Computed values

| Crystal | Symmetry | System | Theory | Remark | Result | lab value |
|---|---|---|---|---|---|---|
| CoMnLaP2 | I-4m2 | - | PET-OMat-S (machine-learned potential) | - | bulk modulus 113 GPa | - |
| AlN | F-43m | - | HSE06+BSE | - | refractive index at 589 nm with excitons 2.264 | AlN (P63mc): refractive index = 2.2 |
| Al2Se3 | Cc | +1% (001) biaxial strain | HSE06 | - | theoretical smallest direct gap 2.913 eV; energy relative to the unstrained cell 0.908 meV/atom; mean in-plane stress, positive in tension 0.555 GPa | unstrained Al2Se3 (Cc): band gap = 3.1 eV |
| TiPS | P4/nmm | in the ZrPS lattice | PBEsol | - | resistivity times mean free path, ρλ (along c) 53.58 10⁻¹⁶ Ω m² | - |
| AuCsO2 | C2/m | - | PBEsol | - | theoretical band gap 1.02 eV | - |
| HgSbP | Cm | - | LDA | doubtful: it includes the strain energy of another functional's geometry | formation energy 0.20 eV per atom | - |
| ordered Zn0.5Cd0.5Cl2 | P2221 | - | OFR2 | - | theoretical band gap 3.61 eV | - |
| MgVI4 | R-3m | +2.4% uniaxial strain along [11-20] | HSE06+D3(BJ) | - | largest spin moment on one atom 2.821 μB; energy relative to the unstrained cell 2.857 meV/atom; uniaxial stress, positive in tension 1.201 GPa | - |
| TiYBr2Cl4 | P1 | - | PBEsol+SOC | - | theoretical band gap 0.00 eV | - |
| ZnNbSc2 | P4/mmm | - | MACE-MPA-0 (machine-learned potential) | - | shear modulus (Hill average) 32.45 GPa; Young's modulus (Hill average) 86.22 GPa; elastic constant C11 128.0 GPa; elastic constant C12 46.90 GPa; elastic constant C13 75.87 GPa; elastic constant C33 100.3 GPa | - |
| Mn2AlSi2 | P-3m1 | - | r²SCAN | not the ground state | theoretical band gap 0.00 eV | - |
| Ga3P2Sb | I-4m2 | P = 1.5 GPa | PET-MAD-S 1.6+D3(BJ) (machine-learned potential) | - | mean lattice thermal conductivity at 300 K 27.30 W/(m K); lattice thermal conductivity across the c axis at 300 K 30.98 W/(m K); mean lattice thermal conductivity at 300 K with a single isotope of each element 28.41 W/(m K) | - |
| TaIr | Cmcm | - | r²SCAN | - | volume 16.4 Å³ per atom | TaIr (Pmma): volume = 15.47 Å³/atom (diffraction) |
| HgBeGeS4 | I-4 | - | r²SCAN | - | mean electron effective mass 0.21 electron masses | - |
| Sn6SiS8 | F-43m | - | HSE06 | - | theoretical band gap 2.45 eV | - |
| CoCu4In | F-43m | - | PBEsol | not the ground state; without LO-TO splitting | highest zone-center phonon frequency 375 cm⁻¹ | - |
| IrBa | R-3m | - | PBEsol | without LO-TO splitting | highest zone-center phonon frequency 125 cm⁻¹ | - |
| IrKTe2 | P-3m1 | - | RPA@r2SCAN | - | formation energy -0.63 eV per atom | - |
| InScRbCsO4 | P2/m | - | r2SCAN+D3(BJ) | - | volume 15.7 Å³ per atom | - |
| CdPb4Te2Se3 | Cm | - | LDA | - | volume 28.3 Å³ per atom | - |
| AlNi2Mg | P4/mmm | under uniaxial strain of +1.5% in the [110] direction | HSE06 | - | volume 12.8 Å³ per atom | - |
| CoC2N2S2 | P-1 | - | GW (G0W0 from r2SCAN) | - | theoretical band gap 1.56 eV | CoC2N2S2 (C2/m): band gap = 3.2 eV (powder, diffuse reflectance) |
| Al2Ga4PSb5 | P3m1 | - | r²SCAN | - | lowest optical phonon at the zone centre (negative if imaginary) 31.65 cm⁻¹ | - |
| CuNaS | P-6m2 | - | r2SCAN0 | - | theoretical band gap 2.30 eV | - |